First-principles data

Q: What does PBE+D3(BJ) give for a two-dimensional structure of ordered HfS0.5Se0.5Te (space group Cm, No. 8) (2-layer) (remark: doubtful)?
A: The D(E) averaged from about 0.2 eV below to about 0.2 eV above E_F is 0.151 states/eV per atom.

Task: estimate the PBEsol result for orthorhombic MgSiN2 (100) (10.6-Å-thick slab).
Answer: ionization energy 4.84 eV

Task: estimate the PBEsol result for ordered Nb0.5Ta0.5VO4 (space group Pm, No. 6) (remark: doubtful: it includes the strain energy of another functional's geometry).
Answer: ΔE_mix vs. P2/m NbV3O8 and P2/m NbTa3O8 -52.45 meV atom⁻¹

Task: estimate the LDA result for tetragonal InTe (space group I4/mcm, No. 140).
Answer: calculated bandgap energy 0.00 eV
Experiment gives it a band gap of 0.22 eV (polycrystal, optical absorption).